First-principles data

1. Hf3SnO8 (space group P2/m), at 3 GPa: PET-MAD-S 1.6+D3(BJ) (machine-learned potential) volume 12.2 Å³/atom
2. MgSnS2 (space group P4/nmm), at 2 GPa: r2SCAN+rVV10 volume 23.7 Å³/atom
3. PbBi2Te4 (space group I-4m2): SevenNet-0 (machine-learned potential) volume 37.8 Å³/atom
4. AgCuAs2S2 (space group Pmc21), +0.8% uniaxial strain along [100]: PBEsol volume 20.8 Å³/atom
5. NbWS2Te2 (space group P3m1): PBE+D3(BJ) volume 21.3 Å³/atom
6. Mg2CdZnO4 (space group P4mm): MACE-MPA-0 (machine-learned potential) volume 11.1 Å³/atom
7. Pt10HgPbSi2 (space group Pmmm), -1% biaxial strain in the (100) plane: PET-OMat-S (machine-learned potential) volume 16.5 Å³/atom
8. WPtS2Se2 (space group C2/m): rVV10 volume 21.3 Å³/atom
9. ZnTe (zinc telluride) (space group P6_422): PBE volume 26.7 Å³/atom; vs experiment: ZnTe (F-43m): volume 28.22 Å³/atom (diffraction)
10. NbTi3O8 (space group P2/m), +1% biaxial strain in the (010) plane: GFN1-xTB (tight binding) volume 9.6 Å³/atom
11. rock-salt InN (space group Fm-3m): PBE volume 13.0 Å³/atom; vs experiment: InN (P63mc): volume 15.39 Å³/atom (diffraction)
12. SnSi4Ge5 (space group I-4), +2% uniaxial strain along [100]: PBEsol volume 22.8 Å³/atom
13. BaSrBiCl (space group P4/mmm): PET-OMat-S (machine-learned potential) volume 39.2 Å³/atom
14. Si2CO6 (space group C2), -1.2% uniaxial strain along [010]: LDA volume 10.0 Å³/atom
15. Y3In2Al2GaN8 (space group Cm): PBEsol volume 11.9 Å³/atom
16. Al4PAs2Sb (space group Pmm2): rev-vdW-DF2 volume 24.3 Å³/atom
17. Na2Sr2CS (space group P-6): SevenNet-l3i5+D3(BJ) (machine-learned potential) volume 21.1 Å³/atom
18. SrHgOTe (space group Cmcm): PBE volume 29.4 Å³/atom
19. InBAsP (space group Pmn21), -1.6% biaxial strain in the (001) plane: PET-OMAD-S+D3(BJ) (machine-learned potential) volume 17.8 Å³/atom
20. In2TeSe (space group R3m): r2SCAN+D3(BJ) volume 32.6 Å³/atom
21. Cr4ZnSiC2 (space group P-6m2), -1.6% biaxial strain in the (0001) plane: PET-OMAD-S (machine-learned potential) volume 10.3 Å³/atom
22. MgCdSTe (space group R3m), -1% biaxial strain in the (11-20) plane: CHGNet 0.3.0 (machine-learned potential) volume 29.1 Å³/atom
23. Ni2GeSi (space group P2_1/m), at 2 GPa: PET-MAD-S 1.6 (machine-learned potential) volume 12.5 Å³/atom
24. In3Ga3Al2N8 (space group P3m1): PET-OMat-S (machine-learned potential) volume 13.0 Å³/atom
25. HfVS4 (space group I-4m2), at 5 GPa: PBEsol volume 17.7 Å³/atom
26. calcite-type VBO3 (space group R-3c): PBE volume 9.1 Å³/atom; vs experiment: volume 8.64 Å³/atom (diffraction)
27. Ni2SbBr (space group P-6m2): PBEsol volume 17.1 Å³/atom
28. NbAs (niobium monoarsenide) (space group P6_3/mmc): PET-MAD-S 1.6 (machine-learned potential) volume 17.5 Å³/atom; vs experiment: NbAs (I41md): volume 17.39 Å³/atom (diffraction)
29. Ni (nickel), +1.6% biaxial strain in the (111) plane: CHGNet 0.3.0 (machine-learned potential) volume 10.9 Å³/atom; vs experiment: unstrained Ni (Fm-3m): volume 10.94 Å³/atom (diffraction)
30. w-BN (space group P63mc): PET-OMAD-S (machine-learned potential) volume 5.9 Å³/atom; vs experiment: BN (F-43m): volume 5.91 Å³/atom (diffraction)
31. wurtzite InSb (space group P63mc), +1% biaxial strain in the (10-10) plane: PET-MAD-S 1.6 (machine-learned potential) volume 35.4 Å³/atom; vs experiment: unstrained InSb (F-43m): volume 33.85 Å³/atom (diffraction)
32. In3Al3N4Sb2 (space group P3m1): PET-OMAD-S (machine-learned potential) volume 17.8 Å³/atom